Computed values

Calculations on Pt2CuAl6 (No. 164) (at 4 GPa) with PBEsol yield a calculated energy band gap of 0.0 eV.
Calculations on Sc2InAl2N5 (No. 139) (+2% uniaxial strain along [001], other dimensions held) with PBEsol yield an average nearest-neighbour interatomic distance of 2.053 Å, a minimum first-shell coordination distance d_min of Al of 1.940 Å and a longest Al bond length in the first coordination shell of 2.203 Å.
Calculations on rock-salt InAs (-1.6% uniaxial strain along [110]) with PET-MAD-S 1.6 (machine-learned potential) yield a cell volume per atom of 23 Å3/atom. When unstrained InAs (F-43m) is measured, the volume is 27.79 Å³/atom (diffraction).
With PBE, we obtain for WC-type NbN (+1% uniaxial strain along [0001]) an electronic density of states near the Fermi level (within about 0.2 eV) of 0.109 states/eV per atom.
Calculations on V4CrN5 (No. 87) with PBEsol yield a net spin moment of 0.1 μ_B/atom.
Calculations on Ta2WN3 (No. 174) (-2.25% uniaxial strain along [0001], other dimensions held) with PBE yield an electronic density of states near the Fermi level (within about 0.2 eV) of 0.359 states/eV per atom, a strain energy of 11.32 meV per atom and a stress along the uniaxial loading direction (positive for tension) of -14.40 GPa.
With HSE06, we obtain for NaTi2CAs (No. 99) a calculated energy band gap of 0.0 eV.
With PET-OMat-S (machine-learned potential), we obtain for Ni3Pd (No. 65) (at 4 GPa) a cell volume per atom of 12 Å3/atom.
Calculations on Mn3AlC (Pm-3m) (spins ferromagnetic) with rSCAN yield a net spin moment of 1.2 μ_B/atom. When Mn3AlC (cubic perovskite, Pm-3m) is measured, the saturation moment per atom is 0.75 μB.
Calculations on Hf2TiCrN4 (No. 10) with PET-OMat-S (machine-learned potential) yield a cell volume per atom of 11 Å3/atom.
With PBE, we obtain for Zr4Al3 (No. 191) (+2.4% biaxial strain in the (0001) plane) a cell volume per atom of 20 Å3/atom.
Calculations on α-MoO3 (Pnma) with r²SCAN yield a calculated energy band gap of 2.1 eV. In experiments on MoO3 (Pnma), the band gap is 3.2 eV (orthorhombic alpha-MoO3).
With PBE+D3(BJ), we obtain for ZrPt3Se8 (No. 12) (+1.5% uniaxial strain along [001]) a longest Pt bond length in the first coordination shell of 2.602 Å and an average transverse strain of -0.632 %.
With LDA, we obtain for ordered AlTe0.5Se0.5 (No. 186) a ΔEf of -0.5 eV atom⁻¹.
Calculations on WMo3Te8 (Pmm2) (-1.6% biaxial strain in the (010) plane) with HSE06@PBE yield a calculated energy band gap of 1.1 eV.
With r²SCAN, we obtain for CoNiSi2 (Pmm2) (+3% shear strain between [001] and [010]) a net spin moment of 0.1 μ_B/atom.
Calculations on Ti2N2O (No. 36) with AM05+U (remark: doubtful) yield a harmonic average of the effective mass of holes over crystal directions of 2.144 m0.
Calculations on Li2SbPO6 (No. 148) with LDA yield a cell volume per atom of 9 Å3/atom.
With revPBE, we obtain for TiIrO4 (No. 119) (+2% uniaxial strain along [110]) an electronic density of states near the Fermi level (within about 0.2 eV) of 0.611 states/eV per atom.
With PBE, we obtain for ordered Cd0.25Mg0.75O (No. 156) a harmonic average of the effective mass of holes over crystal directions of 1.199 m0.
With MACE-MPA-0 (machine-learned potential), we obtain for TlGaSeTe (No. 6) a ΔEf of -0.5 eV atom⁻¹.
With MACE-MPA-0 (machine-learned potential), we obtain for RhPtPb4 (No. 67) (-1% uniaxial strain along [100]) a cell volume per atom of 24 Å3/atom.
With HSE06, we obtain for VNCl (No. 65) (at 2 GPa) a calculated energy band gap of 0.0 eV.
Calculations on ordered Si0.125Ge0.875 (No. 8) (at 2 GPa) with PBE yield an electronic density of states near the Fermi level (within about 0.2 eV) of 0.022 states/eV per atom.